NaNbO3 (Pm-3m): calculated and measured properties

### Band gap
| source | value | notes |
|---|---|---|
| GW (G0W0@HSE06) | 3.23 eV | calculated |
| GLLB-SC | 3.90 eV | calculated |
| DFT (PBEsol) | 1.62 eV | calculated |
| HSE06 hybrid DFT | 2.97 eV | calculated |
| SCAN0 | 4.07 eV | calculated |
| GW (G0W0@LDA) | 2.79 eV | calculated |
| evGW@r²SCAN | 3.41 eV | calculated |
| PBE+D3(BJ)-ATM | 1.68 eV | calculated |
| GW (G0W0@PBE) | 2.64 eV | calculated |
| HSEsol | 2.82 eV | calculated |
| DFT-LDA | 1.63 eV | calculated |
| DFT (PBE) | 1.64 eV | calculated |
| mBJ | 2.53 eV | calculated |
| r2SCAN meta-GGA | 2.08 eV | calculated |
| lab | 3.29 eV | optical gap, cubic, powder, polymerised gel synthesis, UV-visible absorption |

### Lattice constant a
| source | value | notes |
|---|---|---|
| HSE06 hybrid DFT | 3.93 Å | calculated |
| DFT (PBEsol) | 3.942 Å | calculated |
| r2SCAN meta-GGA | 3.946 Å | calculated |
| DFT-LDA | 3.915 Å | calculated |
| DFT (PBE) | 3.974 Å | calculated |
| lab | 3.9 Å | E2_1 (perovskite type), listed as cubic, diffraction |
| lab | 3.94 Å | diffraction |

### Volume
| source | value | notes |
|---|---|---|
| PBE+D3(BJ)-ATM | 12.41 Å³/atom | calculated |
| DFT (PBE) | 12.55 Å³/atom | calculated |
| r2SCAN meta-GGA | 12.3 Å³/atom | calculated |
| PW91 | 12.56 Å³/atom | calculated |
| DFT-LDA | 12 Å³/atom | calculated |
| SevenNet-l3i5 (machine-learned potential) | 12.89 Å³/atom | calculated |
| SCAN0 | 11.99 Å³/atom | calculated |
| PET-OMat-S+D3(BJ) (machine-learned potential) | 12.68 Å³/atom | calculated |
| PBEsol+U | 12.24 Å³/atom | calculated |
| BLYP | 12.92 Å³/atom | calculated |
| DFT (PBEsol) | 12.25 Å³/atom | calculated |
| r²SCAN+D3(BJ) | 12.22 Å³/atom | calculated |
| SevenNet-l3i5+D3(BJ) (machine-learned potential) | 12.7 Å³/atom | calculated |
| HSE06 hybrid DFT | 12.14 Å³/atom | calculated |
| lab | 12.24 Å³/atom | diffraction |